Calculated properties

nickel(II) metaphosphate [P-31m, #162], neutral O vacancy (V_O), 27 atoms/cell / PBE+U (remark: not the ground state) / total spin magnetic moment of the cell 6 μB / max. atomic spin moment ms 1.782 μB
Ge3C, (11-20) film, about 7 Å thick, with Si for the outermost Ge / DFT-PBE / average nearest-neighbor distance 2.086 Å / thickness d from the bottommost to the topmost atom 6.711 Å / nearest-neighbor distance between a substituted site and the rest of the film 2.412 Å
GaInS3 [C2/m, #12], (001) facet, film 7.0 angstroms in thickness / DFT (LDA) (remark: doubtful: a label or description may not fit the structure that was computed) / ionization energy 5.6 eV
Zr2TiSnO8 [I-4m2] / DFT-r2SCAN (remark: doubtful: it includes the strain energy of another functional's geometry) / ΔH_mix relative to ZrSnO4 (I41/amd) and ZrTiO4 (I41/amd) 7.691 meV atom⁻¹
Cd2PbSe6Zn3 [Cm, #8] / DFT-PBE / theoretical VBM–CBM gap 1.2 eV
L21 MgNi2Sn, (110) facet, film 12.9 angstroms in thickness / SevenNet-0 (machine-learned potential) / surface energy γ 0.8 J m⁻²
Al2CoZr6 [P-62m, #189] / DFT-PBEsol / formation energy per atom -0.4 eV/atom
GeSi5 [Imm2, #44], neutral Ge vacancy (V_Ge), supercell of 30 atoms, under germanium-rich conditions / DFT-PBEsol / formation enthalpy 3.5 eV
carborundum, 2D form / DFT-PBE / conduction band minimum below the vacuum level 2.5 eV
elemental bismuth, (11-20)-oriented film, thickness ~9 Å, Sn replacing the outermost Bi atoms / DFT-PBEsol / mean density of states in a window of roughly ±0.2 eV centred on EF 0.539 states/eV per atom
monoclinic lanthanum orthotantalate / DFT-r2SCAN / theoretical minimum vertical band gap 4.082 eV
Au [Im-3m], (110) surface, 4.6 Å film / DFT-PBEsol / work function Φ 5.5 eV; vs expt.: Au (fcc, Fm-3m): work function 5.37 eV ((110) face)
N6Ti5Zr [P-3m1, #164] / DFT-PBE / mean density of states in a window of roughly ±0.4 eV centred on EF 0.409 states/eV per atom
NiAs-type chromium monoantimonide [P63/mmc, #194], (10-10) facet, film 6.8 angstroms in thickness / r2SCAN+rVV10 / magnetic moment 1.5 Bohr magnetons per atom
Ga3Al2PSb2As2 [Cm] / DFT-PBE / CBM effective mass 0.05 mₑ
HfO5W [Pmma, #51], neutral O vacancy (V_O) (site 4 of 4), 28 atoms/cell / DFT-PBE / largest displacement magnitude among host-lattice atoms 0.144 Å
cubic GeTe [Fm-3m], (100) surface, 6.0 Å film / rVV10 (remark: doubtful: the cells may differ in a second way, such as a distortion that only some of them made, so their differences needn't come from the stated change) / theoretical VBM–CBM gap 0.6 eV; vs expt.: bulk GeTe (amorphous): optical gap 0.52 eV (298 K, photon energy where absorption coefficient is 100 cm-1)
spinel sodium wolframate, neutral W vacancy (V_W), vs. pure elements, 56 atoms/cell / DFT-r2SCAN (remark: doubtful: it includes the strain energy of another functional's geometry) / formation enthalpy 18.0 eV
nickel monosilicide [Pmmn, #59], (010) facet, film 16.3 angstroms in thickness / DFT-PBE / work function Φ 4.8 eV; vs expt.: NiSi (Pnma): work function 4.82 eV
BiSbSeTe2 [P2/m], sheet, 1 layer / r2SCAN+D3(BJ) (remark: doubtful) / harmonic mean of the directional hole effective masses 0.268 mₑ
La2Ni2In [P4/mbm], (100) surface, 3.8 Å film / DFT-r2SCAN / mean density of states in a window of roughly ±0.2 eV centred on EF 0.664 states/eV per atom
CrFeNi4S8 [F-43m, #216] / DFT-r2SCAN (remark: doubtful: it includes the strain energy of another functional's geometry) / formation energy per atom -0.4 eV/atom
CdGa2 [P-3m1] / DFT-PBE / lattice parameter along the a axis 3.177 Å / length of lattice vector c 6.978 Å
cadmium tin diphosphide [R3m, #160], (11-20) facet, film 8.5 angstroms in thickness / PBEsol+D3(BJ) (remark: doubtful: it includes the strain energy of another functional's geometry) / surface energy γ 0.8 J m⁻²